Computed values

| formula | space group | system | functional | remark | result | measured |
|---|---|---|---|---|---|---|
| CuPtO₂ | Pmna | temperature: 300 | Boltzmann equation in r2SCAN+U | without scattering by spins | mean lattice thermal conductivity in r2SCAN+U at 300 K 52.0 W/(m K); lattice thermal conductivity in its worst direction at 300 K by the Boltzmann equation in r2SCAN+U 42.42 W/(m K); ratio of the best direction's lattice thermal conductivity to the worst's at 300 K by the Boltzmann equation in r2SCAN+U 1.36 | - |
| FeAlF₆ | R3̄ | temperature: 300 | Boltzmann equation in r2SCAN+U | without scattering by spins | mean lattice thermal conductivity in r2SCAN+U at 300 K 9.20 W/(m K); lattice thermal conductivity in its worst direction at 300 K by the Boltzmann equation in r2SCAN+U 7.99 W/(m K); ratio of the best direction's lattice thermal conductivity to the worst's at 300 K by the Boltzmann equation in r2SCAN+U 1.44 | - |
| Lu2MoO6 | C2/c | temperature: 300 | Boltzmann equation in r2SCAN+U | - | mean lattice thermal conductivity in r2SCAN+U at 300 K 2.73 W/(m K); lattice thermal conductivity in its worst direction at 300 K by the Boltzmann equation in r2SCAN+U 2.36 W/(m K); ratio of the best direction's lattice thermal conductivity to the worst's at 300 K by the Boltzmann equation in r2SCAN+U 1.40; mean width of the phonons, as a share of their frequency, in r2SCAN+U at 300 K 2.5 %; share of the lattice thermal conductivity that is tunnelling between modes at 300 K by the Boltzmann equation in r2SCAN+U 20.23 % | - |
| NiAs₂O₆ | P3̄1m | temperature: 300 | Boltzmann equation in r2SCAN+U | without scattering by spins | mean lattice thermal conductivity in r2SCAN+U at 300 K 22.5 W/(m K); lattice thermal conductivity in its worst direction at 300 K by the Boltzmann equation in r2SCAN+U 15.18 W/(m K); ratio of the best direction's lattice thermal conductivity to the worst's at 300 K by the Boltzmann equation in r2SCAN+U 1.72 | - |
| cubic nickel oxide | - | temperature: 300 | Boltzmann equation in r2SCAN+U | without scattering by spins | mean lattice thermal conductivity in r2SCAN+U at 300 K 41.9 W/(m K); lattice thermal conductivity in its worst direction at 300 K by the Boltzmann equation in r2SCAN+U 41.89 W/(m K); ratio of the best direction's lattice thermal conductivity to the worst's at 300 K by the Boltzmann equation in r2SCAN+U 1.00 | thermal conductivity = 30 W/(m K) (300 K) |
| AlWO4 | C2/m | temperature: 300 | Boltzmann equation in r2SCAN+U | - | mean lattice thermal conductivity in r2SCAN+U at 300 K 32.7 W/(m K); lattice thermal conductivity in its worst direction at 300 K by the Boltzmann equation in r2SCAN+U 19.01 W/(m K); ratio of the best direction's lattice thermal conductivity to the worst's at 300 K by the Boltzmann equation in r2SCAN+U 2.37; mean width of the phonons, as a share of their frequency, at 300 K by the Boltzmann equation in r2SCAN+U 0.90 %; share of the lattice thermal conductivity that is tunnelling between modes at 300 K by the Boltzmann equation in r2SCAN+U 1.00 % | - |
| Tl₄TiSnO₆ | Pmn2₁ | temperature: 300 | Boltzmann equation in r2SCAN+U | - | mean lattice thermal conductivity in r2SCAN+U at 300 K 0.87 W/(m K); lattice thermal conductivity in its worst direction at 300 K by the Boltzmann equation in r2SCAN+U 0.57 W/(m K); ratio of the best direction's lattice thermal conductivity to the worst's at 300 K by the Boltzmann equation in r2SCAN+U 2.30; mean width of the phonons, as a share of their frequency, at 300 K by the Boltzmann equation in r2SCAN+U 6.20 %; share of the lattice thermal conductivity that is tunnelling between modes at 300 K by the Boltzmann equation in r2SCAN+U 27.69 % | - |
| CuBO₂ | I4̄2d | temperature: 300 | Boltzmann equation in r2SCAN+U | - | mean lattice thermal conductivity in r2SCAN+U at 300 K 9.50 W/(m K); lattice thermal conductivity in its worst direction at 300 K by the Boltzmann equation in r2SCAN+U 9.27 W/(m K); ratio of the best direction's lattice thermal conductivity to the worst's at 300 K by the Boltzmann equation in r2SCAN+U 1.08; mean width of the phonons, as a share of their frequency, at 300 K by the Boltzmann equation in r2SCAN+U 2.65 %; share of the lattice thermal conductivity that is tunnelling between modes at 300 K by the Boltzmann equation in r2SCAN+U 5.46 % | - |
| HfMoO₄ | C2/m | temperature: 300 | Boltzmann equation in r2SCAN+U | without scattering by spins | mean lattice thermal conductivity in r2SCAN+U at 300 K 24.3 W/(m K); lattice thermal conductivity in its worst direction at 300 K by the Boltzmann equation in r2SCAN+U 17.21 W/(m K); ratio of the best direction's lattice thermal conductivity to the worst's at 300 K by the Boltzmann equation in r2SCAN+U 2.06 | - |
| Na₂PbNiO₄ | C2/m | temperature: 300 | Boltzmann equation in r2SCAN+U | without scattering by spins | mean lattice thermal conductivity in r2SCAN+U at 300 K 3.51 W/(m K); lattice thermal conductivity in its worst direction at 300 K by the Boltzmann equation in r2SCAN+U 3.46 W/(m K); ratio of the best direction's lattice thermal conductivity to the worst's at 300 K by the Boltzmann equation in r2SCAN+U 1.04 | - |
| CuPdO₂ | Pmna | temperature: 300 | Boltzmann equation in r2SCAN+U | without scattering by spins | mean lattice thermal conductivity in r2SCAN+U at 300 K 60.0 W/(m K); lattice thermal conductivity in its worst direction at 300 K by the Boltzmann equation in r2SCAN+U 58.40 W/(m K); ratio of the best direction's lattice thermal conductivity to the worst's at 300 K by the Boltzmann equation in r2SCAN+U 1.08 | - |
| NiPdO2 | Pmmm | temperature: 300 | Boltzmann equation in r2SCAN+U | without scattering by electrons | mean lattice thermal conductivity in r2SCAN+U at 300 K 96.1 W/(m K); lattice thermal conductivity in its worst direction at 300 K by the Boltzmann equation in r2SCAN+U 85.46 W/(m K); ratio of the best direction's lattice thermal conductivity to the worst's at 300 K by the Boltzmann equation in r2SCAN+U 1.33 | - |
| Cs₄Cu₆O₅ | P6̄2c | temperature: 300 | Boltzmann equation in r2SCAN+U | - | mean lattice thermal conductivity in r2SCAN+U at 300 K 0.32 W/(m K); lattice thermal conductivity in its worst direction at 300 K by the Boltzmann equation in r2SCAN+U 0.29 W/(m K); ratio of the best direction's lattice thermal conductivity to the worst's at 300 K by the Boltzmann equation in r2SCAN+U 1.30; mean width of the phonons, as a share of their frequency, at 300 K by the Boltzmann equation in r2SCAN+U 7.50 %; share of the lattice thermal conductivity that is tunnelling between modes at 300 K by the Boltzmann equation in r2SCAN+U 61.00 % | - |
| TbBiV₂W₂O₁₂ | P2₁ | temperature: 300 | Boltzmann equation in r2SCAN+U | without scattering by spins | mean lattice thermal conductivity in r2SCAN+U at 300 K 3.09 W/(m K); lattice thermal conductivity in its worst direction at 300 K by the Boltzmann equation in r2SCAN+U 2.46 W/(m K); ratio of the best direction's lattice thermal conductivity to the worst's at 300 K by the Boltzmann equation in r2SCAN+U 1.59 | - |
| Ho₁₃Cr₅Sb₆O₄₂ | C2/m | temperature: 300 | Boltzmann equation in r2SCAN+U | without scattering by spins | mean lattice thermal conductivity in r2SCAN+U at 300 K 2.25 W/(m K) | - |
| ZnNi3O4 | Pm-3m | temperature: 300 | Boltzmann equation in r2SCAN+U | without scattering by spins | mean lattice thermal conductivity in r2SCAN+U at 300 K 28.8 W/(m K); lattice thermal conductivity in its worst direction at 300 K by the Boltzmann equation in r2SCAN+U 28.82 W/(m K); ratio of the best direction's lattice thermal conductivity to the worst's at 300 K by the Boltzmann equation in r2SCAN+U 1.00 | - |